Computed values

Crystal; Space group; System; Functional; Remark; Result; measured
Pd4Hf3Ge2Si2; C2/m, monoclinic; neutral vacancy on the palladium sublattice, 33-atom cell, from the pure elements; PBEsol; -; formation energy E_f 1.96 eV; -
Al3CuIr4; Fmmm, orthorhombic; -; PBEsol; doubtful; electronic DOS in a window of about ±0.4 eV centered on the Fermi energy 0.403 states/eV per atom; -
Bi2AgPt (10-10) surface; P-3m1, trigonal; 11.5 Å film; r²SCAN; -; electronic DOS in a window of about ±0.2 eV centered on the Fermi energy 0.406 states/eV per atom; -
stannite SnHgCu2S4; -; substitutional platinum impurity at the tin site, 1 in 5; LDA; doubtful: it includes the strain energy of another functional's geometry; energy of substitution 1.54 eV; -
Pd2Pt5Nb; I4/mmm, tetragonal; -; r²SCAN; -; electronic DOS in a window of about ±0.4 eV centered on the Fermi energy 0.805 states/eV per atom; -
In7P2Sb5; Cm, monoclinic; substitutional cadmium impurity at the indium site (site 4 of 7), 1 in 21; r²SCAN; -; "lattice parameter a 7.780 Å; cell length b 4.490 Å; unit-cell edge length c 26.00 Å; average of the 4 shortest interatomic distances from the doping site 2.773 Å; relative change in volume per atom -0.435 %"; -
BeRb4P2; -; (11-20) film, about 9 Å thick (on the ordered crystal's own axes), with Sn for the outermost Be; PBEsol+D3(BJ); -; electron affinity 2.50 eV; -
tetragonal perovskite cesium strontium chloride (100) surface; -; 7.8 Å film; r²SCAN+D3(BJ); doubtful: it includes the strain energy of another functional's geometry; specific surface energy 0.31 J/m²; -
Ca2Zn3Ga4Al; P-4m2; neutral Zn vacancy (8-fold site), 30-atom cell; LDA; -; electronic DOS in a window of about ±0.4 eV centered on the Fermi energy 0.338 states/eV per atom; -
half-Heusler CoNbGe; -; -; r²SCAN; doubtful; direction-averaged hole mass m_h (harmonic mean) 1.173 m0; -
LaFe3B4O12; R32; neutral Fe vacancy, 40-atom cell; PBEsol+DMFT; not the ground state; "max. long-lived d moment (PM state) 4.683 μ_B; largest instantaneous d-electron local moment 4.712 μ_B"; -
TiBr2Cl; Ama2, orthorhombic; -; rVV10; -; average volume per atom 26.7 Å3/atom; -
Sn2Sr3O7; Cmcm, orthorhombic; -; r²SCAN; -; "lattice parameter a 20.59 Å; cell length b 5.808 Å; unit-cell edge length c 5.731 Å"; a = 20.688, b = 5.736, c = 5.71 Å (diffraction, on the paper's own axes)
Y2PTe; P63/mmc; Sc substituting for Y, 1 in 16; PET-OMat-S (machine-learned potential); -; energy of substitution 0.52 eV; -
PbMgS2 (11-20) surface; R-3m, rhombohedral; 9.7 Å film; PBEsol; -; electron affinity 3.67 eV; -
Mo2Te3S; Cm; -; HSE06; doubtful: it includes the strain energy of another functional's geometry; ΔE_mix vs. R3m MoS2 and R3m MoTe2 13.41 meV/atom; -
Mg2Ge2P3Sb; C2, monoclinic; -; PBEsol; -; theoretical band gap 0.87 eV; -
Tl2HSBr; -; (100) film, about 12 Å thick (on the ordered crystal's own axes); LDA; -; electron affinity 3.36 eV; -
ZnCd4S4Se; P1; -; Stillinger-Weber (force field); -; K_0 64 GPa; -
ZrTl2F6 (10-10) surface; P-3m1, trigonal; 21.0 Å film; HSE06; -; "avg. NN distance r_NN 2.185 Å; vertical distance between the film's topmost and bottommost nuclei 19.72 Å; shortest interatomic distance 1.975 Å"; -
Sn4S5SeTe2; Pm, monoclinic; -; vdW-DF2; -; electronic DOS in a window of about ±0.4 eV centered on the Fermi energy 0.235 states/eV per atom; -
GaTiZr2C; Cmcm, orthorhombic; -; SevenNet-l3i5 (machine-learned potential); -; K_0 116 GPa; -
InSb3SeTe5; R3m; Hg substituting for In, 1 in 4; HSE06+D3(BJ); -; electronic DOS in a window of about ±0.4 eV centered on the Fermi energy 0.186 states/eV per atom; -
ordered In0.75Ga0.25As; P3m1, trigonal; -; r²SCAN+D4; -; average volume per atom 26.8 Å3/atom; -